PbSi$_{5}$C$_{6}$ (space group P3m1, No. 156), (10-10) in-plane biaxial strain of -0.8% | PBEsol | c-axis length 15.63 Å | density 5.134 g cm⁻³ | average nearest-neighbour interatomic distance 1.891 Å | minimum distance from C to its nearest neighbors 1.819 Å | maximum first-shell bond length around carbon 1.933 Å | strain perpendicular to the (10-10) plane 0.322 %
Co$_{3}$NiSi$_{4}$ (space group R3, No. 146), ε_[1-100] = -1.5%, uniaxial | PBE | c-axis length 7.759 Å | density 6.615 g cm⁻³ | average nearest-neighbour interatomic distance 2.316 Å | minimum distance from Si to its nearest neighbors 2.293 Å | maximum first-shell bond length around silicon 2.787 Å | mean strain normal to the load axis 0.429 %
SiO2 (space group P6222), +1% biaxial strain in the (10-10) plane | r2SCAN | c-axis length 5.600 Å | density 2.410 g cm⁻³ | average nearest-neighbour interatomic distance 1.612 Å | minimum distance from O to its nearest neighbors 1.611 Å | maximum first-shell bond length around oxygen 1.615 Å | strain perpendicular to the (10-10) plane -1.038 %; vs expt.: unstrained SiO2 (β-quartz, P6222): a = 4.999, c = 5.459 Å, density = 2.53 g/cm³ (high-temperature form)
Ag$_{2}$Li$_{4}$BiSb (space group P4/nmm, No. 129), ε_[100] = +1%, uniaxial | PBEsol | c-axis length 15.01 Å | density 6.703 g cm⁻³ | average nearest-neighbour interatomic distance 2.854 Å | minimum distance from Bi to its nearest neighbors 2.901 Å | maximum first-shell bond length around bismuth 3.079 Å | mean strain normal to the load axis -0.346 %
Ti5Al2C3 (space group R-3m), +0.5% biaxial strain in the (10-10) plane | PBEsol | c-axis length 48.45 Å | density 4.203 g cm⁻³ | average nearest-neighbour interatomic distance 2.244 Å | minimum distance from C to its nearest neighbors 2.056 Å | maximum first-shell bond length around carbon 2.182 Å | strain perpendicular to the (10-10) plane -0.205 %; vs expt.: unstrained Ti5Al2C3 (R-3m): a = 3.064, c = 48.23 Å (powder, X-ray diffraction)
PbCd$_{4}$S$_{4}$Se (space group I-4m2, No. 119), (100) in-plane biaxial strain of +1.5% | LDA | c-axis length 30.69 Å | density 5.355 g cm⁻³ | average nearest-neighbour interatomic distance 2.557 Å | minimum distance from S to its nearest neighbors 2.516 Å | maximum first-shell bond length around sulfur 2.805 Å | strain perpendicular to the (100) plane -1.662 %
LaMnRuSi$_{2}$ (space group I-4m2, No. 119), ε_[100] = +3%, uniaxial | PBEsol | c-axis length 10.23 Å | density 6.756 g cm⁻³ | average nearest-neighbour interatomic distance 2.545 Å | minimum distance from Si to its nearest neighbors 2.383 Å | maximum first-shell bond length around silicon 2.623 Å | mean strain normal to the load axis -1.016 %
Sr$_{2}$FeTaO$_{6}$ (space group P4/mmm, No. 123), ε_[100] = -0.8%, uniaxial | r2SCAN | c-axis length 8.120 Å | density 6.663 g cm⁻³ | average nearest-neighbour interatomic distance 2.103 Å | minimum distance from O to its nearest neighbors 1.960 Å | maximum first-shell bond length around oxygen 2.100 Å | mean strain normal to the load axis 0.199 %
gamma-TiCu (space group P4/nmm, No. 129), ε_[100] = +0.8%, uniaxial | PBE | c-axis length 5.907 Å | density 6.374 g cm⁻³ | average nearest-neighbour interatomic distance 2.611 Å | minimum distance from Ti to its nearest neighbors 2.647 Å | maximum first-shell bond length around titanium 3.152 Å | mean strain normal to the load axis -0.285 %; vs expt.: unstrained TiCu (θ-TiCu, P4/nmm): a = 3.118, c = 5.921 Å; unstrained TiCu (amorphous): density = 6.25 g/cm³
GaH$_{2}$F (space group P4/mmm, No. 123) | PBE | c-axis length 3.984 Å
TiVSiGe (space group Pmm2, No. 25), (001) in-plane biaxial strain of +3.6% | PBE (remark: doubtful) | c-axis length 4.469 Å
WVS4 (space group P-6m2), +3% biaxial strain in the (10-10) plane | PBE+D3(BJ) | c-axis length 12.21 Å | density 5.635 g cm⁻³ | average nearest-neighbour interatomic distance 2.369 Å | minimum distance from V to its nearest neighbors 2.341 Å | maximum first-shell bond length around vanadium 2.365 Å | strain perpendicular to the (10-10) plane -0.828 %